When CdZn5Se6 (alloy, F-43m) is measured, the band gap is 2.43 eV (295 K, free-exciton photoluminescence). the cadmium zinc selenide CdZn₅Se₆ in P4̄m2, No. 115 was studied in HSE, where its theoretical band gap equals 2.17 eV.
Within LDA, B₄PAsSb₂ in I4̄2m, No. 121 is found to have a volume of 14.8 Å³ per atom.